Within HSE06+D3, Bi₄As₂Se₃ (space group No. 164) (+1.5% [1-100] uniaxial strain, lateral dimensions fixed) is found to have a calculated band gap of 0.69 eV.
Within r2SCAN meta-GGA, Pb₂GeSiP₄ (space group No. 82) (lattice fixed to that of Hg₂GeSiP₄) is found to have a calculated band gap of 0.00 eV.
SrCu6F8 (space group R-3) was studied in HSEsol, where its calculated band gap equals 1.83 eV.
YCuO₃ (yttrium copper oxide) (space group No. 167) was studied in r2SCAN meta-GGA, where its cell parameter a equals 5.426 Å, its lattice parameter c equals 12.52 Å, its density equals 6.254 g/cc and its average nearest-neighbor distance ⟨d_NN⟩ equals 2.001 Å.
Within SevenNet-0 (machine-learned potential), BaKGeO₃F (space group No. 187) is found to have a ΔH_f of -2.22 eV/atom.
Experiment gives TiSi2 (Fddd) a volume of 14.14 Å³/atom (diffraction). Within DFT (PBEsol), C49 titanium disilicide (space group No. 63) is found to have an atomic volume of 13.9 A^3/atom.
PdSi₂ (palladium silicide) (space group No. 58) was studied in DFT (PBEsol) (remark: without LO-TO splitting), where its ω_max(Γ) equals 437 1/cm.
BaMgZn₂ intermetallic (space group No. 160) was studied in r2SCAN+SOC, where its ΔH_f equals -0.15 eV/atom.
NiAg (space group Pmma) (no spin) was studied in HSE06 hybrid DFT (remark: doubtful: it includes the strain energy of another functional's geometry), where its relative energy E_rel (FM-initialized state taken as zero) equals 469.1 meV per Ni atom.
MoSn2S4Se2 (space group C2/m) was studied in HSE06 hybrid DFT, where its maximum atom-resolved spin moment equals 1.762 Bohr magnetons.
Within PET-MAD-S 1.6 (machine-learned potential), Ca₂Au₂Cd₃ intermetallic (space group No. 12) (remark: without LO-TO splitting) is found to have an ω_max(Γ) of 181 1/cm.
BiSbSe₃ (space group No. 12) was studied in ωB97X, where its calculated direct band gap equals 5.053 eV.
Within DFT (PBEsol), Y2Ni4AlSi3 (space group P-4m2) (+1.6% biaxial strain in the (001) plane, other dimensions held) is found to have an E_strained − E_unstrained of 6.798 meV/atom and an average in-plane stress (tensile positive) of 4.595 GPa.
CsNbS₂ (cesium niobium sulfide) (space group No. 187) was studied in DFT (PBEsol), where its lowest Γ-point phonon frequency excluding acoustic modes (imaginary reported as negative) equals 73.80 1/cm.
SnGeSSe₃ (space group No. 11) was studied in MACE-MPA-0+D3(BJ) (machine-learned potential), where its bulk modulus equals 32 GPa.
Pd₆Se (palladium selenide) (space group No. 166) (lattice fixed to that of Pd₆Te) was studied in DFT (PBEsol), where its calculated band gap equals 0.00 eV.
Within HSE06+D3, C₄H₁₆B₅NO₁₁ (space group No. 1) ((001) biaxial strain, ε = -1.5%) is found to have a CBM effective mass of 0.72 mₑ.
Within r2SCAN+D3(BJ), C₂₀H₈N₂S₄ (space group No. 4) (at a pressure of 6 GPa) is found to have a CBM effective mass of 5.06 mₑ.
Within r2SCAN+rVV10, CuSiO3 (space group Pmma) (-0.8% biaxial strain in the (001) plane) (remark: not the ground state) is found to have a maximum atom-resolved spin moment of 0.695 Bohr magnetons.
Within MACE-MPA-0 (machine-learned potential), Pb3Sn3S2Te4 (space group P4mm) is found to have a ΔH_f of -0.37 eV/atom.
C2H6N4Se2 (space group P21/c) (+0.5% biaxial strain in the (001) plane) was studied in rVV10 (remark: doubtful: the cell may not be fully relaxed), where its m_h* (harmonic average over directions) equals 1.270 mₑ, its E_strained − E_unstrained equals 0.106 meV/atom and its average in-plane stress (tensile positive) equals 0.018 GPa.
MgSc₃S (magnesium scandium sulfide) (space group No. 65) was studied in BEEF-vdW, where its ΔH_f equals -0.68 eV/atom.
Within optB88-vdW, NbMo3S8 (space group Imm2) (remark: doubtful: it includes the strain energy of another functional's geometry) is found to have a ΔH_f of -1.10 eV/atom.
Within SevenNet-0+D3(BJ) (machine-learned potential), Al₂Ca₂SiGeO₈F₂ (space group No. 5) is found to have an atomic volume of 11.2 A^3/atom.
Within HSE06 hybrid DFT, GaAl₅P₅As (space group No. 1) is found to have a CBM effective mass of 0.31 mₑ.
TiLa₂N₂Te₂ (space group No. 139) (lattice fixed to that of La₂TiN₂Se₂) was studied in DFT (PBEsol), where its mean density of states in a window of roughly ±0.2 eV centred on E_F equals 0.094 states/eV per atom.
Measurements on Fe0.5Ni0.5 (alloy, Fm-3m) find a saturation moment per atom of 1.69 μB (experimental value quoted from Swartzendruber et al.). Within r2SCAN meta-GGA, tetrataenite (FeNi) (remark: not the ground state) is found to have a magnetic moment of 0.07 μB per atom.
Within DFT (PBEsol), Au5Sn (space group R32) (+3% shear strain between [0001] and [1-100]) is found to have a mean density of states in a window of roughly ±0.2 eV centred on E_F of 0.275 states/eV per atom and a τ of 1.048 GPa.
Zr₃In₂ intermetallic (space group No. 166) (lattice fixed to that of Ti₃In₂) was studied in r2SCAN-L, where its mean density of states in a window of roughly ±0.2 eV centred on E_F equals 0.865 states/eV per atom.
carbon diselenide (space group No. 60) was studied in HSE06+D3, where its calculated band gap equals 3.15 eV.
Bi₂Al₄GaInSb₄ (space group No. 8) was studied in r2SCAN meta-GGA, where its ΔH_f equals -0.16 eV/atom.
Within PET-OMAD-S (machine-learned potential), ordered TiIn₀.₅Ga₀.₅ (space group No. 123) is found to have a bulk modulus of 109 GPa.